Calculations on TiCuB in Cmcm, no. 63 (biaxial ε_∥ = -0.75%, (001) plane) with r2SCAN yield an electronic density of states near the Fermi level (within about 0.2 eV) of 0.327 states/eV per atom, an E_strained − E_unstrained of 1.523 meV atom⁻¹ and an average in-plane stress (σ_xx + σ_yy)/2 (tensile > 0) of -2.996 GPa.

Calculations on Si5CGe4 in R3m, no. 160 (under uniaxial strain of -3% in the [0001] direction) with LDA yield an electronic density of states near the Fermi level (within about 0.2 eV) of 0.078 states/eV per atom.

Calculations on Mg3Sc3Au2 in P-62m, no. 189 with r2SCAN yield an electronic density of states near the Fermi level (within about 0.2 eV) of 0.751 states/eV per atom.

With HSE06, we obtain for Hf2V3Co in R-3m, no. 166 ([11-20] axis strained by +2%, remaining dimensions unchanged) an electronic density of states near the Fermi level (within about 0.2 eV) of 0.295 states/eV per atom, an E_strained − E_unstrained of 4.913 meV atom⁻¹ and a stress along the uniaxial loading direction (positive for tension) of 5.074 GPa.

With HSE06, we obtain for Sc2TiTe4 in Cmmm, no. 65 (same cell size and shape as Sc2HfTe4) an electronic density of states near the Fermi level (within about 0.2 eV) of 0.256 states/eV per atom, a spin polarization near the Fermi level of 44.72 % and a maximum spin magnetic moment on a single atom of 1.313 Bohr magnetons.

Calculations on CuAg4In3 in P-6m2, no. 187 (same cell size and shape as AuAg4In3) with PBEsol (remark: doubtful) yield an electronic density of states near the Fermi level (within about 0.2 eV) of 0.379 states/eV per atom.

Calculations on WMoRu2 in Pmmm, no. 47 with WC yield an electronic density of states near the Fermi level (within about 0.2 eV) of 1.050 states/eV per atom and a mean Fermi speed of 4.822 10⁵ m/s.

Calculations on RhCu5 in Cmmm, no. 65 with r2SCAN+SOC yield an electronic density of states near the Fermi level (within about 0.2 eV) of 0.439 states/eV per atom.

With LDA, we obtain for WHf2S5Te in P3m1, no. 156 an electronic density of states near the Fermi level (within about 0.2 eV) of 0.550 states/eV per atom.

Calculations on LiAuSn in P63/mmc, no. 194 with r2SCAN+rVV10 yield an electronic density of states near the Fermi level (within about 0.2 eV) of 0.232 states/eV per atom.

Calculations on TiNi2 in Fd-3m, no. 227 (under uniaxial strain of -1.6% in the [001] direction) with r2SCAN yield an electronic density of states near the Fermi level (within about 0.2 eV) of 1.167 states/eV per atom, an E_strained − E_unstrained of 2.237 meV atom⁻¹ and a stress along the uniaxial loading direction (positive for tension) of -3.665 GPa.

With vdW-DF2, we obtain for Ta3W5 in Im-3m, no. 229 an electronic density of states near the Fermi level (within about 0.2 eV) of 0.557 states/eV per atom.

With optPBE-vdW, we obtain for Ta3VN2 in P3m1 an electronic density of states near the Fermi level (within about 0.2 eV) of 0.525 states/eV per atom.

With PBEsol, we obtain for SrAg2P2 in I4/mmm, no. 139 (same cell size and shape as SrPd2P2) an electronic density of states near the Fermi level (within about 0.2 eV) of 0.281 states/eV per atom, a direction-averaged Drude plasma frequency of 3.188 eV, a ħω_p,ab of 3.366 eV, an unscreened plasma frequency along c of 2.799 eV, a ⟨ρλ⟩ (orientational average) of 31.81 10⁻¹⁶ Ω m² and a resistivity–mean free path product in the basal plane of 29.21 10⁻¹⁶ Ω m².

With PBEsol+SOC, we obtain for CrCo2Al in Fm-3m (+1% biaxial strain in the (001) plane) an electronic density of states near the Fermi level (within about 0.2 eV) of 1.037 states/eV per atom, a maximum spin magnetic moment on a single atom of 1.521 Bohr magnetons and a largest orbital moment magnitude on any atom of 0.016 Bohr magnetons.

Calculations on WMoO4 in Imm2, no. 44 with SCAN+rVV10 yield an electronic density of states near the Fermi level (within about 0.2 eV) of 0.431 states/eV per atom.

Calculations on AuZn5 in P-62m, no. 189 (pressurized to 5 GPa) with TM yield an electronic density of states near the Fermi level (within about 0.2 eV) of 0.154 states/eV per atom.

With PBEsol, we obtain for SrFeCoSi2 in I-4m2, no. 119 (biaxial ε_∥ = +2.25%, (001) plane) an electronic density of states near the Fermi level (within about 0.2 eV) of 0.589 states/eV per atom, an E_strained − E_unstrained of 12.10 meV atom⁻¹ and an average in-plane stress (σ_xx + σ_yy)/2 (tensile > 0) of 5.312 GPa.

Calculations on RhNiCu in P3m1, no. 156 with optB88-vdW yield an electronic density of states near the Fermi level (within about 0.2 eV) of 1.190 states/eV per atom, a mean Fermi speed of 2.957 10⁵ m/s, a spin polarization near the Fermi level of -31.95 % and a maximum spin magnetic moment on a single atom of 0.649 Bohr magnetons.

Calculations on CaPdPtGa2 in I-4m2, no. 119 (same cell size and shape as CaPdCuGa2) with PBEsol yield an electronic density of states near the Fermi level (within about 0.2 eV) of 0.508 states/eV per atom, a direction-averaged Drude plasma frequency of 4.997 eV, a ħω_p,ab of 4.973 eV, an unscreened plasma frequency along c of 5.043 eV, a ⟨ρλ⟩ (orientational average) of 12.34 10⁻¹⁶ Ω m² and a resistivity–mean free path product in the basal plane of 11.32 10⁻¹⁶ Ω m².

With MS-B86bl, we obtain for FeB2 (iron diboride) in Pmmn, no. 59 (same cell size and shape as RuB2) an electronic density of states near the Fermi level (within about 0.2 eV) of 0.297 states/eV per atom.

With PBEsol, we obtain for TaMoC2 in R3m, no. 160 an electronic density of states near the Fermi level (within about 0.2 eV) of 0.389 states/eV per atom, a mean Fermi speed of 4.952 10⁵ m/s, a Hill shear modulus of 199.3 GPa, an E_VRH of 501.7 GPa, an elastic stiffness c11 of 589.4 GPa and an elastic stiffness c12 of 167.6 GPa.

Calculations on Al2Sn2Se3S in Fmm2, no. 42 ([010] axis strained by -4.5%, remaining dimensions unchanged) with HSE06 yield an electronic density of states near the Fermi level (within about 0.2 eV) of 0.213 states/eV per atom, an E_strained − E_unstrained of 8.475 meV atom⁻¹ and a stress along the uniaxial loading direction (positive for tension) of -2.598 GPa.

With PBEsol+SOC, we obtain for delafossite PdCoO2 in R-3m, no. 166 an electronic density of states near the Fermi level (within about 0.2 eV) of 0.214 states/eV per atom.

With r2SCAN, we obtain for WCu in Pmmn, no. 59 an electronic density of states near the Fermi level (within about 0.2 eV) of 0.411 states/eV per atom, a mean Fermi speed of 5.435 10⁵ m/s, a direction-averaged Drude plasma frequency of 5.397 eV and a ⟨ρλ⟩ (orientational average) of 10.79 10⁻¹⁶ Ω m².

With PBEsol, we obtain for Mn2HfGeN4 in Cm (remark: not the ground state) an electronic density of states near the Fermi level (within about 0.2 eV) of 0.198 states/eV per atom, a spin polarization near the Fermi level of 69.59 % and a maximum spin magnetic moment on a single atom of 3.874 Bohr magnetons.

When Nb (Im-3m) is measured, the plasma energy is 7.91 eV (from infrared Drude fit, optical) and the product of resistivity and mean free path is 3.7 10⁻¹⁶ Ω m² (the empirical constant of Goodman and Kuhn). Calculations on Nb in Im-3m with SG4 yield an electronic density of states near the Fermi level (within about 0.2 eV) of 1.497 states/eV per atom, a mean Fermi speed of 5.698 10⁵ m/s, a direction-averaged Drude plasma frequency of 9.371 eV and a ⟨ρλ⟩ (orientational average) of 3.859 10⁻¹⁶ Ω m².

With PBEsol, we obtain for La4AlGa3 in Cm an electronic density of states near the Fermi level (within about 0.2 eV) of 0.998 states/eV per atom.

Calculations on Nb4W in I4/m, no. 87 (biaxial ε_∥ = +1.5%, (001) plane) with LDA+SOC yield an electronic density of states near the Fermi level (within about 0.2 eV) of 1.119 states/eV per atom.

Calculations on Ni6FeSb in Cmmm with LDA yield an electronic density of states near the Fermi level (within about 0.2 eV) of 0.976 states/eV per atom, a spin polarization near the Fermi level of -28.78 % and a maximum spin magnetic moment on a single atom of 2.706 Bohr magnetons.

With HISS, we obtain for WRu4Al3 in P4/mmm, no. 123 an electronic density of states near the Fermi level (within about 0.2 eV) of 0.204 states/eV per atom.

Calculations on SnPbGe2 in Pmc21 (+1.6% biaxial strain in the (001) plane) with MN15-L yield an electronic density of states near the Fermi level (within about 0.2 eV) of 0.082 states/eV per atom.